First-principles data

1. trigonal scandium copper telluride (ScCuTe2) (space group P3m1, #156), (11-20) surface plane, film thickness 8.5 Å: DFT (r2SCAN) average nearest-neighbor distance 2.617 Å, height difference between the highest and lowest nuclei in the film 6.792 Å, shortest nearest-neighbor distance 2.539 Å
2. trigonal hafnium zirconium tantalum selenide (HfZrTaSe6) (space group P312, #149), 2D form, 2-layer: rev-vdW-DF2 work function φ 5.12 eV
3. trigonal Mg2SnZn3S3Se3 (space group P31m, #157), As-on-Se substitution, substituted fraction x = 1/9: hybrid DFT (HSE06) (remark: doubtful: the step to a band edge, which was taken from another method's bands, may not hold here) theoretical maximum bandgap in the neighbourhood of the Fermi energy 0.519 eV, theoretical energy of the lowest unoccupied state relative to the highest occupied state 0.485 eV
4. rhombohedral Sb2Te3 (space group R-3m, #166), 2D form, 2-layer: DFT (LDA) IP 4.89 eV
5. rhombohedral GeIn2Te4 (space group R3m, #160), 2D form, 2-layer: rev-vdW-DF2 (remark: doubtful) work function φ 5.31 eV
6. 3R-TaS2 (space group R3m, #160), 2D form, 1 monolayer: DFT (r2SCAN) work function φ 6.03 eV; vs measured: TaS2 (P63/mmc): work function = 5.6 eV
7. Pb2Sc2Se5 (space group P-3m1), P substituting for Se (next to 3 Sc), 1 in 20: DFT (LDA) (remark: doubtful: the moment doesn't fit the electron count, so bands are partly filled on this k-mesh) M_tot per cell 0.778 μB, largest local spin magnetic moment μ_spin 0.474 μB
8. Mg3Zr3Tl2 (space group Amm2), Nb substituting for Zr (site 1 of 2), 16.7% Nb: DFT (LDA) density of electronic states g(E) within roughly 0.4 eV on either side of the Fermi level 0.669 states/eV per atom